Al2GeO6Zn [R3, No. 146], on the lattice of Sc2ZnGeO6 / r2SCAN+D3(BJ)-ATM / calculated direct band gap 3.346 eV
InAl2B2As5 [R3m], +3.38% shear strain between [11-20] and [0001] / HSE / calculated direct band gap 0.228 eV
α-PbO2-type GeO2 / DD-r2SCANH / calculated direct band gap 5.264 eV [experiment: GeO2 (rutile, P42/mnm): band gap = 4.68 eV (10 K, optical absorption)]
Au2Cs3I [Immm, No. 71], -2% uniaxial strain along [001] / MN12-SX / calculated direct band gap 2.868 eV
As2GeMgO8 [C2/m, No. 12] / DD-RSH-CAM / calculated direct band gap 6.088 eV
In2SnTe5 [P1] / GGA-PBEsol / calculated direct band gap 0.693 eV
half-Heusler LiNZn / DFT-LDA / calculated direct band gap 0.930 eV [experiment: band gap = 1.91 eV (at an unstated temperature)]
BeSe2Zn [Pna21, No. 33], at 1.5 GPa / r²SCAN / calculated direct band gap 3.275 eV
ferroelectric LiO3Ta, at 15 GPa / r2SCANh / calculated direct band gap 5.570 eV [experiment: LiO3Ta (R3c) at ambient pressure: smallest direct gap = 4.9 eV (298 K)]
Ge3Si7 [I-4m2, No. 119] / DFT-LDA / calculated direct band gap 0.328 eV
GaH4InRb2 [Amm2, No. 38], on the lattice of K2InGaH4 / HISS / calculated direct band gap 1.976 eV
Cd2O6SbY [R3, No. 146], +1.5% shear strain between [0001] and [11-20] / HSE / calculated direct band gap 3.530 eV / strain-induced change in total energy 0.697 meV per atom / stress in shear 1.137 GPa